Computed values

crystal & space group & system & method & remark & result & observed \\
\hline
TaHfSi$_4$ & F222 & - & PBE & - & longest center-to-vertex distance in the Si coordination polyhedron 3.310 Å & - \\
Cr2MoO9 & P4/mmm & at 5 GPa & PBEsol & doubtful & near-Fermi-level density of states (DOS, window half-width ≈ 0.4 eV) 0.467 states/eV per atom & - \\
SnNbS$_4$ & P$\bar{6}$m2 & - & optB88-vdW & - & ΔE$_f$ -0.71 eV per atom & - \\
Pt$_2$Ni$_3$Fe$_5$ & R$\bar{3}$m & - & PBE & - & ΔE$_f$ 0.00 eV per atom & - \\
MoVSe$_2$Te$_2$ & - & atomically thin sheet & PBEsol & - & mean distance to the closest neighbouring atom 2.558 Å; vertical distance between the top and bottom atoms 3.882 Å; a 3.269 Å; b lattice parameter 6.068 Å; average distance from the V site to its 8 nearest neighbors 2.619 Å & - \\
Ta$_2$LuScO$_8$ & P2 & - & PBE & - & calculated band gap 4.10 eV & - \\
ordered Ga$_{0.75}$Al$_{0.25}$P$_{0.75}$As$_{0.25}$ & Cm & +1% equibiaxial strain in (001) & GFN1-xTB (tight binding) & - & volume 22.7 A^3/atom & - \\
BaSrHfTiO6 & Cm & -1% uniaxial strain along [001] & PBE & - & calculated minimum direct band gap 2.410 eV & - \\
WMo3S5Se3 & Cm & +2.4% biaxial strain in the (100) plane, other dimensions held & GFN1-xTB (tight binding) & - & m$_h$* (harmonic average over directions) 1.304 m_e & - \\
BaSrRu2O6 & Amm2 & - & SevenNet-l3i5 (machine-learned potential) & - & volume 13.1 A^3/atom & - \\
tetragonal rutile SnO$_2$ & - & -1.5% strain applied along the [001] axis & PBEsol & without LO-TO splitting & ω$_{max}$(Γ) 736 cm⁻¹ & unstrained SnO2 (rutile, P42/mnm): highest zone-centre phonon 779.5 cm⁻¹ (powder, 80 K, Raman spectroscopy) \\
cristobalite-type BAsO$_4$ & - & +0.75% equibiaxial strain in (110) & PET-OMat-S (machine-learned potential) & - & volume 12.2 A^3/atom & unstrained BAsO4 (I-4): volume 11.26 Å³/atom (diffraction) \\
AlScSi$_2$O$_7$ & C2 & +0.75% equibiaxial strain in (100) & SevenNet-l3i5 (machine-learned potential) & - & volume 10.8 A^3/atom & - \\
ordered Hf$_{0.5}$Zr$_{0.5}$S$_2$ & - & atomically thin sheet, uniaxial strain of +1.6% parallel to the shortest primitive vector & MACE-MPA-0 (machine-learned potential) & - & softest optical mode frequency at q = 0 (negative if unstable) 49.44 cm⁻¹ & - \\
η-Sn$_4$Au & Ccce & - & WC & - & near-Fermi-level density of states (DOS, window half-width ≈ 0.2 eV) 0.454 states/eV per atom & - \\
Pt$_2$BaS$_3$ & P4$_1$2$_1$2 & +1.6% equibiaxial strain in (001) & PBE & - & calculated band gap 0.96 eV & - \\